[DFT-LDA] PdNiGe2 (Pmn21), +1% uniaxial strain along [001]: computed energy band gap = 0.00 eV
[GGA-PBE] C54 titanium disilicide (Fddd), +3% uniaxial deformation along [001]: computed energy band gap = 0.00 eV [observed: unstrained TiSi2 (face-centred orthorhombic, Fddd): band gap 0 eV (a metal, no gap)]
[SCAN] rock-salt lanthanum monoxide: computed energy band gap = 0.00 eV [observed: band gap 0 eV (NaCl type, metallic, no gap)]
[GGA-PBE] ZrTi₂N₃ (P-3m1), +1.5% uniaxial deformation along [0001]: computed energy band gap = 0.00 eV
[HSE06@PBE] SrAl₂ZrO₆ (Imm2), +0.8% (001) biaxial strain: computed energy band gap = 5.48 eV
[DFT-LDA] Ta₃S₅Te, two-dimensional structure, in-plane ε_xx = ε_yy = +4%: computed energy band gap = 0.00 eV
[HSE] Sc2GaAlO6 (P-6m2), at 8 GPa: computed energy band gap = 5.51 eV
[GW (G0W0 from PBE)] wurtzite GaN (P63mc), +3% biaxial strain in the (0001) plane: computed energy band gap = 2.31 eV [observed: unstrained GaN (2H, P63mc): band gap 3.4 eV]
[revPBE] Sr2HfSnO6 (P4/mmm), at 3 GPa: computed energy band gap = 4.11 eV
[SCAN] Sr₂FeTaO₆ (P4/mmm), +1.5% uniaxial deformation along [100]: computed energy band gap = 0.00 eV [observed: Sr2FeTaO6 (alloy, Pnma): band gap 2.08 eV (nanostructure, diffuse reflectance)]
[r²SCAN] MgSnSeTe (Ima2): computed energy band gap = 0.53 eV
[HSE06@PBE] Ge₂SbInTe₅ (P3m1): computed energy band gap = 0.36 eV